DFT results

## ordered Sn0.5Ge0.5 (P6_3/mmc)
PBE results
remark: without LO-TO splitting
highest Γ-point phonon frequency: 132 cm⁻¹

## HfV2GeO8 (P-4m2)
SevenNet-l3i5 (machine-learned potential) results
remark: without LO-TO splitting
highest Γ-point phonon frequency: 696 cm⁻¹

## KLaNBr (R3m)
AM05 results
remark: without LO-TO splitting
highest Γ-point phonon frequency: 368 cm⁻¹

## rhombohedral germanium telluride, +1% biaxial strain in the (0001) plane
PET-OMat-S (machine-learned potential) results
remark: without LO-TO splitting
highest Γ-point phonon frequency: 143 cm⁻¹
measured: unstrained GeTe (R3m): highest zone-centre phonon = 123 cm⁻¹ (Raman)

## vanadium nitride (P6_3/mmc), +1% biaxial strain in the (0001) plane, other dimensions held
GFN1-xTB (tight binding) results
remark: without LO-TO splitting
highest Γ-point phonon frequency: 446 cm⁻¹

## aluminum nitride (Fm-3m), +1.6% biaxial strain in the (111) plane
PBE+D2 results
remark: without LO-TO splitting
highest Γ-point phonon frequency: 426 cm⁻¹
measured: AlN (F-43m): highest zone-centre phonon = 646 cm⁻¹ (film, infrared spectroscopic ellipsometry)

## NaLaTe2 (R-3m)
PBEsol results
remark: without LO-TO splitting
highest Γ-point phonon frequency: 154 cm⁻¹

## wurtzite indium phosphide, -1.6% uniaxial strain along [1-100]
PBEsol results
remark: without LO-TO splitting
highest Γ-point phonon frequency: 328 cm⁻¹
measured: unstrained InP (zincblende, F-43m): highest zone-centre phonon = 308.2 cm⁻¹ (4.2 K, quoted from earlier work)

## ordered CdS0.5Se0.5 (Pmn2_1)
revPBE results
remark: without LO-TO splitting
highest Γ-point phonon frequency: 256 cm⁻¹

## Al6Se5S (Cm)
PET-OMat-S+D3(BJ) (machine-learned potential) results
remark: without LO-TO splitting
highest Γ-point phonon frequency: 461 cm⁻¹

## Hf6AlC7 (R-3m)
SevenNet-0 (machine-learned potential) results
remark: without LO-TO splitting
highest Γ-point phonon frequency: 737 cm⁻¹

## CdO (F-43m)
PBE results
remark: without LO-TO splitting
highest Γ-point phonon frequency: 312 cm⁻¹
measured: CdO (rocksalt, Fm-3m): highest zone-centre phonon = 262 cm⁻¹ (infrared measurements)

## InS, sheet
PBEsol results
remark: without LO-TO splitting
highest Γ-point phonon frequency: 291 cm⁻¹

## aluminum monoselenide (C2/m)
rev-vdW-DF2 results
remark: without LO-TO splitting
highest Γ-point phonon frequency: 448 cm⁻¹

## delafossite silver indium oxide (R-3m)
PBE results
remark: without LO-TO splitting
highest Γ-point phonon frequency: 570 cm⁻¹
measured: highest zone-centre phonon = 614 cm⁻¹ (3-layer polytype, powder, Raman)

## thallium bismuth sulfide (R-3m), -3.6% uniaxial strain along [11-20]
PET-OMat-S (machine-learned potential) results
remark: without LO-TO splitting
highest Γ-point phonon frequency: 240 cm⁻¹

## ordered In0.8Al0.2N (R-3m)
SevenNet-l3i5 (machine-learned potential) results
remark: without LO-TO splitting
highest Γ-point phonon frequency: 642 cm⁻¹

## ordered Sc0.75Al0.25N (Cmmm), -1% uniaxial strain along [001]
r2SCAN results
remark: without LO-TO splitting
highest Γ-point phonon frequency: 715 cm⁻¹

## boron nitride, ultrathin sheet, -2.4% uniaxial strain along a shortest lattice vector
Tersoff (force field) results
remark: without LO-TO splitting
highest Γ-point phonon frequency: 1745 cm⁻¹

## TiCu (P3m1)
EAM (force field) results
remark: without LO-TO splitting
highest Γ-point phonon frequency: 285 cm⁻¹

## Al4SnSiO10 (Amm2)
PBEsol results
remark: without LO-TO splitting
highest Γ-point phonon frequency: 909 cm⁻¹

## rock-salt ZnO (Fm-3m), +1% uniaxial strain along [110]
SevenNet-l3i5+D3(BJ) (machine-learned potential) results
remark: without LO-TO splitting
highest Γ-point phonon frequency: 236 cm⁻¹
measured: unstrained ZnO (P63mc): highest zone-centre phonon = 551.7 cm⁻¹ (single crystal, 10 K, inelastic neutron scattering)

## hcp rhodium metal
MEAM (force field) results
remark: without LO-TO splitting
highest Γ-point phonon frequency: 319 cm⁻¹

## zirconium ditelluride (P-3m1), +1.5% biaxial strain in the (0001) plane, other dimensions held
PBE+D3(BJ) results
remark: without LO-TO splitting
highest Γ-point phonon frequency: 218 cm⁻¹

## CuPt-ordered In0.5Ga0.5As (R3m)
PBE results
remark: without LO-TO splitting
highest Γ-point phonon frequency: 235 cm⁻¹

## Zr2NbWC4 (C2/m)
PET-OMat-S (machine-learned potential) results
remark: without LO-TO splitting
highest Γ-point phonon frequency: 660 cm⁻¹

## SnSi11 (P-4m2), +1% biaxial strain in the (001) plane
PET-OMat-S (machine-learned potential) results
remark: without LO-TO splitting
highest Γ-point phonon frequency: 486 cm⁻¹

## Sn3P4 (P63/m)
PET-OMAD-S (machine-learned potential) results
remark: without LO-TO splitting
highest Γ-point phonon frequency: 372 cm⁻¹

## Cd3Al (P4/mmm)
PBE results
remark: without LO-TO splitting
highest Γ-point phonon frequency: 189 cm⁻¹

## CsKMnH6 (F-43m)
PBEsol results
remark: without LO-TO splitting
highest Γ-point phonon frequency: 1695 cm⁻¹

## ZrSeTe, ultrathin sheet
PBE results
remark: without LO-TO splitting
highest Γ-point phonon frequency: 237 cm⁻¹

## PbNbO3 (Pm-3m)
PBE results
remark: without LO-TO splitting
highest Γ-point phonon frequency: 507 cm⁻¹